DFT results

With GFN1-xTB (tight binding), we obtain for TaW₂MoS₈ (tantalum tungsten molybdenum sulfide) in P-6m2 a V/N of 17.1 A^3/atom. With GGA-PBEsol, we obtain for CHf₇N₆ in R-3m (ε_biax = +2% in the (0001) plane, all other strains zero) a calculated electronic band gap of 0.00 eV. With GGA-PBE, we obtain for La2Fe2Zn3Bi in Cmcm a V/N of 21.5 A^3/atom. With GGA-PBEsol, we obtain for Ti5Ge3 in P63/mcm a V/N of 15.7 A^3/atom. In the lab, it shows a volume of 16.06 Å³/atom (diffraction). With GGA-PBE, we obtain for zinc-blende GaAs in F-43m a volumetric mass density of 5.054 g/cm³, a mean NN distance of 2.490 Å, a unit-cell parameter a of 5.750 Å and a mean distance d_avg of the 4 nearest atoms from the Ga site of 2.490 Å. In the lab, it shows a density of 5.32 g/cm³ (zincblende, 300 K) and a = 5.66 Å (zincblende, 298 K). With GGA-PBE, we obtain for AsAuO₆Sn₂ in Pmm2 (at the lattice parameters of AuSbSn₂O₆) a calculated electronic band gap of 0.18 eV. With GGA-PBEsol, we obtain for Ir₃Ge₇ (iridium germanide) in Im-3m (+1% axial strain along [001] at fixed cross-section) a calculated electronic band gap of 0.00 eV. As measured, unstrained Ir3Ge7 (Im-3m) has a band gap of 0 eV (a metal, no gap). Calculations on CdMnO3 in I4/mcm with GGA-PBE yield a magnetic moment per atom of 0.00 μ_B/atom. Calculations on FHfN in F-43m with PBE+U yield a G_VRH of 93.88 GPa, an E_Hill of 249.2 GPa, an elastic stiffness c11 of 474.0 GPa, an elastic stiffness c12 of 123.3 GPa and an elastic stiffness c44 of 60.12 GPa. With GFN1-xTB (tight binding), we obtain for Al₅As₃GaP₃ in P3m1 a bulk modulus of 67 GPa. Calculations on MgSnH₃ (magnesium tin hydride) in Cmcm (at the lattice parameters of MgTiH₃) with DFT-LDA yield a near-Fermi-level density of states (DOS, window half-width ≈ 0.2 eV) of 0.221 states/eV per atom. With B3LYP, we obtain for MnSnTa2O8 in C2/m a magnetic moment per atom of 0.42 μ_B/atom. Calculations on monoclinic zirconium dioxide with DFT-LDA yield a V/N of 11.3 A^3/atom. In experiments on it, the volume is 11.74 Å³/atom (diffraction). With PBE+D3, we obtain for beta-silicon carbide a G_VRH of 195.0 GPa, an E_Hill of 450.9 GPa, a ΔE relative to the WZ phase of -4.77 meV atom⁻¹, a ν (Hill average) of 0.156 and a Vickers hardness (empirical model) of 29.45 GPa. Experiment gives it a shear modulus of 168.3 GPa (β, cubic), a Young's modulus of 400 GPa (β, ceramic), a Poisson's ratio of 0.16 (β, cubic, polycrystal, CVD material) and a Knoop hardness of 2540 kgf/mm², or 24.91 GPa (beta, CVD, 500 g load). Calculations on Ge₃N₈Si₃ in R3 with PET-MAD-S 1.6 (machine-learned potential) yield a bulk modulus of 244 GPa. With GGA-PBEsol, we obtain for corundum-type Mg₄O₉Ta₂ ((11-20) biaxial strain, ε = -1.2%) a CBM effective mass of 1.03 m_0.